WSnTe4 (P3m1); rSCAN; near-Fermi-level density of states (DOS, window half-width ≈ 0.2 eV): 0.554 states/eV per atom
MoReO<sub>6</sub> (Cmmm), +0.75% (100) biaxial strain; PBE; total energy per atom referenced to zero strain: 2.340 meV per atom; mean in-plane stress σ<sub>∥</sub> (positive = tensile): 3.306 GPa
PtWS<sub>2</sub>Se<sub>2</sub> (P2/m); PBE; near-Fermi-level density of states (DOS, window half-width ≈ 0.2 eV): 0.553 states/eV per atom
ordered Ge<sub>0.75</sub>Si<sub>0.25</sub> (P-4m2), uniaxial strain ε = -1% along [001]; r2SCAN; total energy per atom referenced to zero strain: 0.903 meV per atom; σ (uniaxial, tension positive): -1.110 GPa
In5GaP6 (Pm); PBE; density ρ: 4.519 g/cc; average distance from each atom to its closest neighbor: 2.511 Å; cell length a: 7.202 Å; b lattice parameter: 4.157 Å; unit-cell parameter c: 10.18 Å; angle β between the conventional lattice vectors a and c: 90.04 degrees
NbTi<sub>2</sub>N<sub>3</sub> (Immm), +1% (100) biaxial strain; PET-MAD-S 1.6 (machine-learned potential); volume per atom: 10.1 A^3/atom
PbZrO3 (P4mm); PET-MAD-S 1.6 (machine-learned potential); lowest optical phonon frequency at Γ (imaginary shown as negative): -61.49 cm-1
ReZrB<sub>4</sub> (P-6m2), lattice fixed to that of NbReB<sub>4</sub>; PBE; computed E<sub>g</sub>: 0.00 eV
Zr<sub>3</sub>SiO<sub>8</sub> (P2/m), external pressure of 10 GPa; PBE0@PBE; computed E<sub>g</sub>: 5.52 eV
NbAlC<sub>2</sub> (P6<sub>3</sub>mc); PBEsol (remark: without LO-TO splitting); highest phonon wavenumber at q = 0 (without LO–TO splitting): 781 cm-1
PtTe2 (P-3m1); LDA (remark: doubtful: it includes the strain energy of another functional's geometry); formation enthalpy: -0.40 eV/atom; vs experiment: formation enthalpy = -81 kJ/mol (powder, 298.15 K, calorimetry)
FeAl<sub>3</sub> (Pm-3m), -3.6% biaxial (110) strain at constant perpendicular cell length; rev-vdW-DF2 (remark: doubtful); near-Fermi-level density of states (DOS, window half-width ≈ 0.2 eV): 0.663 states/eV per atom; average band velocity magnitude at E<sub>F</sub>: 3.918 10⁵ m/s; total energy per atom referenced to zero strain: 38.20 meV per atom; mean in-plane stress σ<sub>∥</sub> (positive = tensile): -13.60 GPa
Sr2HfZrO6 (Amm2); HSEsol; computed E<sub>g</sub>: 5.01 eV
silicon dioxide (I-42d); LDA; volume per atom: 14.7 A^3/atom; vs experiment: SiO2 (P3221): volume = 12.55 Å³/atom (diffraction)
Cs<sub>2</sub>FCl (R-3m); r2SCAN; volume per atom: 34.1 A^3/atom
SnSi2 (Cm), +2.4% uniaxial strain along [100]; PBEsol; total energy per atom referenced to zero strain: 4.502 meV per atom; σ (uniaxial, tension positive): 2.446 GPa